When C10H20N6NiO8S2 [P-1] is calculated with rVV10, the lattice constant a is 6.387 Å, the lattice constant b is 8.330 Å, the lattice constant c is 8.935 Å, the density is 1.846 g/cm³, the mean distance to the nearest neighbour is 1.165 Å and the shortest distance from S to its first shell of neighbours is 1.735 Å. As measured, it has a = 6.389, b = 8.488, c = 8.948 Å (293 K, X-ray diffraction, on the paper's own axes).
We ran r²SCAN on Ba2IrO4 [P4/mmm] and found that its lattice constant a is 6.070 Å, its lattice constant c is 3.625 Å, its density is 6.600 g/cm³ and its mean distance to the nearest neighbour is 2.175 Å.
When Sr<sub>2</sub>RuZnO<sub>6</sub> [C2/m] is calculated with r²SCAN, the lattice constant a is 9.645 Å, the lattice constant b is 5.563 Å, the lattice constant c is 5.631 Å, the density is 5.914 g/cm³, the mean distance to the nearest neighbour is 2.054 Å and the β of the conventional cell is 125.5 °.
When IrCoRhAl<sub>4</sub> [Amm2] (-2% biaxial strain in the (001) plane) is calculated with r²SCAN, the lattice constant a is 4.064 Å, the lattice constant b is 5.582 Å, the lattice constant c is 8.457 Å, the density is 7.998 g/cm³, the mean distance to the nearest neighbour is 2.485 Å and the shortest distance from Al to its first shell of neighbours is 2.443 Å.
When VMn<sub>3</sub>Se<sub>6</sub> [R-3] (-1.6% biaxial strain in the (0001) plane) is calculated with r²SCAN, the lattice constant a is 6.339 Å, the lattice constant c is 17.73 Å, the density is 5.567 g/cm³, the mean distance to the nearest neighbour is 2.541 Å, the shortest distance from Se to its first shell of neighbours is 2.536 Å and the longest distance from Se to its first shell of neighbours is 2.617 Å.
When CdZn<sub>4</sub>Se<sub>4</sub>Te [R3m] (+2% biaxial strain in the (0001) plane) is calculated with HSE, the lattice constant a is 4.217 Å, the lattice constant c is 50.69 Å, the density is 5.217 g/cm³, the mean distance to the nearest neighbour is 2.518 Å, the shortest distance from Se to its first shell of neighbours is 2.468 Å and the longest distance from Se to its first shell of neighbours is 2.638 Å.
We ran r²SCAN on In<sub>3</sub>Ga<sub>5</sub>P<sub>7</sub>Sb [Pm] and found that its lattice constant a is 6.987 Å, its lattice constant b is 4.022 Å, its lattice constant c is 13.44 Å, its density is 4.603 g/cm³, its mean distance to the nearest neighbour is 2.424 Å and its β of the conventional cell is 99.91 °.
We ran r²SCAN on Sc<sub>3</sub>Ru<sub>2</sub>Ga [P4/mmm] (-2% biaxial strain in the (001) plane) and found that its lattice constant a is 3.194 Å, its lattice constant c is 9.872 Å, its density is 6.707 g/cm³, its mean distance to the nearest neighbour is 2.751 Å, its shortest distance from Sc to its first shell of neighbours is 2.705 Å and its longest distance from Sc to its first shell of neighbours is 3.634 Å.
We ran r²SCAN on Y<sub>7</sub>Ir<sub>2</sub>Te<sub>2</sub> [Imm2] (+1.5% biaxial strain in the (010) plane) and found that its lattice constant a is 4.026 Å, its lattice constant b is 15.53 Å, its lattice constant c is 9.670 Å, its density is 6.932 g/cm³, its mean distance to the nearest neighbour is 2.964 Å and its shortest distance from Ir to its first shell of neighbours is 2.872 Å.
When LiMgBN<sub>2</sub> [I-4m2] is calculated with HSE, the lattice constant a is 3.770 Å, the lattice constant c is 8.860 Å, the density is 1.848 g/cm³ and the mean distance to the nearest neighbour is 1.633 Å. Measurements on LiMgBN2 (tetragonal) find a density of 1.81 g/cm³ (X-ray density).
When Nb<sub>2</sub>CN [P-3m1] is calculated with r²SCAN, the lattice constant a is 3.036 Å, the lattice constant c is 16.43 Å, the density is 8.045 g/cm³, the mean distance to the nearest neighbour is 2.199 Å, the shortest distance from C to its first shell of neighbours is 2.170 Å and the longest distance from C to its first shell of neighbours is 2.241 Å.
When Cd<sub>2</sub>SnO<sub>4</sub> (dicadmium stannate) [C2/m] is calculated with r²SCAN, the lattice constant a is 11.06 Å, the lattice constant b is 3.276 Å, the lattice constant c is 5.755 Å, the density is 7.195 g/cm³, the mean distance to the nearest neighbour is 2.095 Å and the β of the conventional cell is 115.6 °.
We ran HSE06+D3 on Ti<sub>4</sub>SnS<sub>10</sub> [C2/m] (+2.4% biaxial strain in the (001) plane) and found that its lattice constant a is 13.48 Å, its lattice constant b is 3.529 Å, its lattice constant c is 13.27 Å, its density is 3.318 g/cm³, its mean distance to the nearest neighbour is 2.404 Å and its shortest distance from Ti to its first shell of neighbours is 2.345 Å.
We ran HSE on LaSc<sub>3</sub>As<sub>4</sub>Te<sub>4</sub> [Pm] and found that its lattice constant a is 7.373 Å, its lattice constant b is 3.963 Å, its lattice constant c is 9.758 Å, its density is 6.312 g/cm³, its mean distance to the nearest neighbour is 2.830 Å and its β of the conventional cell is 90.27 °.
We ran r²SCAN on Sn<sub>8</sub>GePb<sub>7</sub> [P-4] (at 0.5 GPa) and found that its lattice constant a is 6.653 Å, its lattice constant c is 13.32 Å, its density is 6.963 g/cm³, its mean distance to the nearest neighbour is 2.836 Å, its shortest distance from Pb to its first shell of neighbours is 2.771 Å and its longest distance from Pb to its first shell of neighbours is 2.968 Å.
When U<sub>2</sub>N<sub>2</sub>Te [P-3m1] is calculated with GGA-PBEsol, the lattice constant a is 3.831 Å, the lattice constant c is 7.202 Å and the mean distance from the Te site to its 6 nearest neighbours is 3.140 Å.